compound & space group & case & theory & remark & result & lab value \\
\hline
ordered In$_{0.4}$Ga$_{0.6}$P$_{0.8}$As$_{0.2}$ & No. 8 & - & evGW@r²SCAN & - & computed direct gap E$_{g}$,dir 1.890 eV & - \\
Ti7Te & Fm-3m & at 12 GPa & BEEF-vdW & - & DOS near E$_{F}$ (about ±0.2 eV) 1.257 states/eV per atom & - \\
Au$_{4}$S$_{3}$ & No. 141 & fixed Cu$_{4}$S$_{3}$ cell & SOGGA & - & DOS near E$_{F}$ (about ±0.4 eV) 0.407 states/eV per atom & - \\
GeIn$_{2}$SnSr$_{3}$ & No. 44 & - & PET-OMat-S (machine-learned potential) & - & formation energy -0.5 eV per atom & - \\
Sr2Ca2Sb2Te & I4/mmm & - & MS1 & - & volume per atom 40 Å^3/atom & - \\
BiKO$_{6}$Zr$_{2}$ & No. 146 & - & optB88-vdW & - & computed band gap 3.0 eV & - \\
He & Fm-3m & - & rVV10 & doubtful: two programs disagree under rVV10 & conduction-band effective mass 1.49 m_e & - \\
Ge2TeS3 & C2 & -1% uniaxial strain along [010] & revTPSS & - & computed direct gap E$_{g}$,dir 1.557 eV & - \\
Mo$_{6}$PbSn & No. 123 & - & hybrid DFT (HSE06) & - & volume per atom 17 Å^3/atom & - \\
AlC$_{2}$W$_{2}$Zr & No. 194 & - & DFT (r2SCAN) & - & DOS near E$_{F}$ (about ±0.4 eV) 0.433 states/eV per atom & - \\
GeO$_{3}$Ti & No. 99 & at 12 gigapascals & hybrid DFT (HSE06) & - & computed band gap 2.6 eV & - \\
scheelite-type BaMoO$_{4}$ & - & (001)-plane biaxial strain: +3% & DFT-PBEsol & - & volume per atom 17 Å^3/atom & unstrained BaMoO4 (I41/a): volume = 16.67 Å³/atom (298 K, diffraction) \\